First-principles data

Ta$_{2}$PtPd$_{4}$ (space group #12) by r2SCAN-L -> DOS near E$_{F}$ (about ±0.2 eV) 0.532 states/eV per atom
LaCoPO (space group P4/nmm) by DFT (PBEsol) -> DOS near E$_{F}$ (about ±0.2 eV) 0.326 states/eV per atom, spin polarisation of the electronic states near the Fermi level 14.09 %, largest local magnetic moment (spin contribution) 0.537 μ_B; vs experiment: ordered moment = 0.295 μB (powder, for Co, dc magnetisation in the ferromagnetic phase)
PuRu (space group Pm-3m), (110) surface, 4.7 Å film by mBEEF (remark: doubtful) -> DOS near E$_{F}$ (about ±0.2 eV) 2.535 states/eV per atom, spin polarisation of the electronic states near the Fermi level 71.48 %, largest local magnetic moment (spin contribution) 5.254 μ_B
Ti$_{3}$TaNb (space group #12), (110) slab, 12.8 Å thick film by r2SCAN meta-GGA -> DOS near E$_{F}$ (about ±0.2 eV) 1.452 states/eV per atom
Sr3Ga4 (space group Immm), (010) surface, 9.4 Å film by r2SCAN meta-GGA -> DOS near E$_{F}$ (about ±0.2 eV) 0.703 states/eV per atom
MnFe$_{2}$Ni$_{3}$ (space group #129), (100) slab, 7.0 Å thick film by DFT (PBEsol) -> DOS near E$_{F}$ (about ±0.2 eV) 1.144 states/eV per atom, spin polarisation of the electronic states near the Fermi level -38.57 %, largest local magnetic moment (spin contribution) 3.815 μ_B
LaNi$_{4}$In$_{6}$ (space group #121), (001) slab, 14.2 Å thick film by v2-sregTM -> DOS near E$_{F}$ (about ±0.2 eV) 0.742 states/eV per atom
NbMoSe$_{3}$Te (space group #31), 2D sheet, thickness of 3 layers by HISS -> DOS near E$_{F}$ (about ±0.2 eV) 0.465 states/eV per atom